Simulation summary

Crystal & Space group & Case & Functional & Remark & Result & lab value \\
\hline
NbW2MoSe8 & Pmm2 & -1% [001] uniaxial strain & LDA & - & theoretical E_gap 0.0 eV & - \\
Ru3HgC & Pm-3m & - & GGA-PBEsol & doubtful & magnetization M 0.0 Bohr magnetons per atom & - \\
RuCoSi4 & R-3m & pressure: 6 GPa & GGA-PBEsol & - & atomic volume 13 Å^3/atom & - \\
Ag2NiSn & Fm-3m & - & GGA-PBE & - & ρ_calc 9.409 g/cm^3; mean distance to the closest neighbouring atom 2.824 Å; cell parameter a 6.523 Å; mean Ag-site bond distance (CN = 8) 2.824 Å & - \\
MgBr2 & - & nanosheet & AM05 & without LO-TO splitting & highest Γ-point phonon frequency 343 cm^-1 & - \\
Zr3Nb2Cr3N8 & Pm & using the Ti3Nb2Cr3N8 cell parameters & HSE & - & magnetization M 0.4 Bohr magnetons per atom & - \\
SiO2 & P6422 & - & GGA-PBE & - & min. optical phonon freq. at Γ (imag. as negative) -57.26 cm^-1 & - \\
NiPtAg2Ru4 & P4/mmm & - & GGA-PBEsol & - & E_form 0.6 eV atom⁻¹ & - \\
ScNbSi2 & Pmn21 & - & GGA-PBE & - & atomic volume 17 Å^3/atom & - \\
MnP-type IrSi & Pnma & at 2.5 GPa & MS2 & - & near-Fermi-level density of states (DOS, window half-width ≈ 0.2 eV) 0.367 states/eV per atom & - \\
CsCuBr3 & C2221 & (010) biaxial strain, ε = -0.5% & PET-OMAD-S (machine-learned potential) & - & atomic volume 29 Å^3/atom & unstrained CsCuBr3 (C2221): volume = 30.98 Å³/atom (diffraction) \\
ZrVS2Se2 & P-3m1 & - & GGA-PBEsol & - & magnetization M 0.2 Bohr magnetons per atom & - \\
ordered ZnS0.8Te0.2 & I-4m2 & (001) biaxial strain, ε = +1.5% & GGA-PBEsol & - & cell parameter a 3.963 Å; lattice parameter c 26.81 Å; ρ_calc 4.597 g/cm^3; mean distance to the closest neighbouring atom 2.373 Å; shortest Te–neighbor distance in the first coordination shell 2.573 Å; maximum first-shell bond length around tellurium 2.573 Å & - \\
ordered In0.75Ga0.25As & P-43m & +0.8% [111] uniaxial strain & HSE & - & theoretical E_gap 0.3 eV & unstrained In0.75Ga0.25As (alloy, F-43m): band gap = 0.57 eV (13 K, photoluminescence) \\
Cu2Ti3TeP6O24 & R3 & (0001) biaxial strain, ε = -1.5% & r²SCAN & - & cell parameter a 8.533 Å; lattice parameter c 21.48 Å; ρ_calc 3.561 g/cm^3; mean distance to the closest neighbouring atom 1.618 Å; shortest Cu–neighbor distance in the first coordination shell 2.226 Å; maximum first-shell bond length around copper 2.411 Å & - \\
LaAuIn & P-62m & - & PW91 & - & near-Fermi-level density of states (DOS, window half-width ≈ 0.2 eV) 0.512 states/eV per atom & - \\
Mo2Ru2CP3 & P3m1 & +1.5% biaxial strain in the (0001) plane & GGA-PBE & - & near-Fermi-level density of states (DOS, window half-width ≈ 0.2 eV) 0.637 states/eV per atom; ΔE vs. the undeformed cell 6.003 meV per atom; mean in-plane stress σ∥ (positive = tensile) 4.916 GPa & - \\
cubic RbCdF3 & Pm-3m & - & GGA-PBEsol & - & static relative permittivity 18 & - \\
TiO2 & P3221 & - & Buckingham (force field) & - & atomic volume 21 Å^3/atom & TiO2 (P42/mnm): volume = 10.39 Å³/atom (300 K, diffraction) \\
GaAlS3 & R-3 & - & GGA-PBE & - & harmonic mean of the directional hole effective masses 0.635 mₑ & - \\
Lu3NbO7 & Cmcm & - & MACE-MPA-0+D3(BJ) (machine-learned potential) & - & min. optical phonon freq. at Γ (imag. as negative) -95.43 cm^-1 & - \\
ordered Hf0.5Zr0.5S2 & P2/m & sheared by +4.5% between the [010] and [100] axes & PBE+D3(BJ) & doubtful & mean clamped-ion dielectric constant 9.650; n∞ (orientational average) 3.106 & - \\
NaCl-type NaI & - & - & AM05 & - & harmonic mean of the directional hole effective masses 0.802 mₑ & - \\
ScMn4Al8 & I4/mmm & - & GGA-PBE & - & atomic volume 15 Å^3/atom & volume = 14.99 Å³/atom (diffraction) \\